Calculated properties

Compound; Space group; Case; Method; Remark; Result; measured
SrMgPd2Cd; I-4m2; -; LDA; -; density of states within about 0.2 eV of the Fermi level 0.374 states/eV per atom; -
hexagonal LiO; P63/mmc; -; MACE-MPA-0 (machine-learned potential); -; bulk modulus 80 GPa; bulk modulus 94.77 GPa (powder, synchrotron XRD in a diamond anvil cell to 57 GPa)
Ag2HgSiS4; Pmn21; -3% biaxial strain in the (001) plane; MACE-MPA-0 (machine-learned potential); -; "energy relative to the unstrained cell 10.10 meV/atom; mean in-plane stress, positive in tension -2.297 GPa"; -
monoclinic Co2 Cu2 Ru3; C2/m, #12; -; MACE-MPA-0 (machine-learned potential); -; volume 12.6 Å³/atom; -
tetragonal rutile vanadium dioxide; -; -2.25% uniaxial strain along [110], other dimensions held; r2SCAN; -; "mean distance to the nearest neighbour 1.893 Å; shortest distance from O to its first shell of neighbours 1.880 Å; longest distance from O to its first shell of neighbours 1.924 Å"; -
CuZr; Cm; -; WC; -; density of states within about 0.2 eV of the Fermi level 0.998 states/eV per atom; -
tetragonal Ag4 Ba3 La1; P4/mmm, #123; -; r2SCAN; -; density of states within about 0.2 eV of the Fermi level 0.928 states/eV per atom; -
15R-silicon carbide; -; +1.5% shear strain between [11-20] and [1-100]; AK13; -; calculated band gap 2.65 eV; unstrained SiC (15R, R3m): band gap 3.02 eV (0 K)
cubic scandium dodecaboride; Fm3̄m, #225; at 3 GPa; BEEF-vdW; -; volume 7.7 Å³/atom; ScB12 (Fm-3m) at ambient pressure: volume 7.80 Å³/atom (diffraction)
zinc-blende TaN; F-43m; -; LDA; -; calculated band gap 0.00 eV; TaN (ε, hexagonal B35): band gap 0 eV (a metal, no gap)
monoclinic O2 Y1; C2/m, #12; -; MS-PBEl; -; volume 13.2 Å³/atom; O2 Y1 (P21/c): volume 17.16 Å³/atom (diffraction)
cubic Lu3 Sb4 Sc1; Pm3̄m, #221; +3% uniaxial strain along [111], other dimensions held; PBEsol; -; uniaxial stress, positive in tension 2.659 GPa; -
WAu3; Pmmn; -; HSE06; -; calculated band gap 0.00 eV; -
Y4ZrN5; I4/m; -; PBEsol; -; density of states within about 0.2 eV of the Fermi level 0.143 states/eV per atom; -
tetragonal Cd1 La2 O2 Sb2 Zn1; P4̄m2, #115; -; BEEF-vdW; -; energy of formation -1.76 eV/atom; -
monoclinic O6 Si2 Ti1; C2, #5; -; PBEsol; -; volume 14.7 Å³/atom; -
AgInSn; P4mm; at 4 GPa; PBEsol+D3(BJ)+SOC; -; density of states within about 0.2 eV of the Fermi level 0.419 states/eV per atom; -
TiMo2Al2; P4/mbm; -2.4% biaxial strain in the (110) plane; PBEsol; -; volume 14.8 Å³/atom; -
cubic La3 Mg1 O1; Pm3̄m, #221; +2% uniaxial strain along [001]; LDA; -; density of states within about 0.2 eV of the Fermi level 0.817 states/eV per atom; -
tetragonal Co1 Zn5 Zr1; P4/mmm, #123; -; MACE-MPA-0 (machine-learned potential); without LO-TO splitting; top optical phonon 237 cm-1; -
orthorhombic Ir5 W1; Amm2, #38; -2.4% biaxial strain in the (100) plane; OFR2; -; density of states within about 0.2 eV of the Fermi level 0.813 states/eV per atom; -
orthorhombic O8 P1 Sb1 Sc2; Cmmm, #65; -; PBEsol; -; calculated smallest direct gap 1.018 eV; -
hexagonal gallium(II) sulfide; P6₃/mmc, #194; started as NiAs type; HSE06; -; calculated band gap 0.00 eV; GaS (hexagonal, P63/mmc): band gap 2.59 eV (indirect)
monoclinic Nb1 Se2 Te2 Zr1; Cm, #8; -; HSE06+D3(BJ); -; density of states within about 0.2 eV of the Fermi level 0.320 states/eV per atom; -